[PBEsol+SOC] L12 TaRh3 [Pm-3m]: calculated bandgap = 0.0 eV
[HSE06@PBE] LiSbF6 [No. 148]: calculated bandgap = 7.5 eV
[MS2] GaAlSe3 [No. 8]: calculated bandgap = 1.1 eV
[DFT (PBEsol)] Ni4B3 [No. 62], (001) in-plane biaxial strain of -3%, no out-of-plane cell relaxation: calculated bandgap = 0.0 eV
[DFT-LDA] Zn2Sb2O5 [P-3m1] (remark: doubtful: the gap is so narrow that the bands may be crossed or inverted): calculated bandgap = 0.0 eV
[DFT (r2SCAN)] HfMoCO [No. 156]: calculated bandgap = 0.0 eV
[optB88-vdW] ordered Hf0.5Ti0.5C [No. 166]: calculated bandgap = 0.0 eV
[HSE06@PBE] spinel CdGa2O4 [No. 227]: calculated bandgap = 3.3 eV; vs experiment: band gap = 3.5 eV (powder, diffuse reflectance)
[PBE+D3(BJ)] ordered Hf0.5Zr0.5Cl4 [No. 3], (001) in-plane biaxial strain of +3%, no out-of-plane cell relaxation: calculated bandgap = 3.6 eV
[HSE06@PBE] SnSi4Ge5 [Cm]: calculated bandgap = 0.9 eV
[PBEsol0] cuprite-type Au2O: calculated bandgap = 2.0 eV
[GW (G₀W₀@PBE)] rock salt PbTe, [001] axis strained uniaxially by -2.4%: calculated bandgap = 1.0 eV; vs experiment: unstrained PbTe (rock salt, Fm-3m): band gap = 0.19 eV (4 K, earlier experiment)
[HSE06@PBE] Pb3HfZr2O9 [No. 65]: calculated bandgap = 3.5 eV
[GW (G₀W₀@PBE)] CaCl2 [No. 225]: calculated bandgap = 7.6 eV; vs experiment: CaCl2 (Pnnm): band gap = 10.5 eV (single crystal, XPS and quantum yield)
[DFT (PBEsol)] wurtzite CdSe, (0001)-plane biaxial strain: +1.5%: calculated bandgap = 0.5 eV; vs experiment: unstrained CdSe (α, P63mc): band gap = 1.74 eV (298 K)
[PBE+D3(BJ)] ordered AgCl0.5Br0.5 [No. 74], (001) in-plane biaxial strain of +3.6%, no out-of-plane cell relaxation: calculated bandgap = 0.7 eV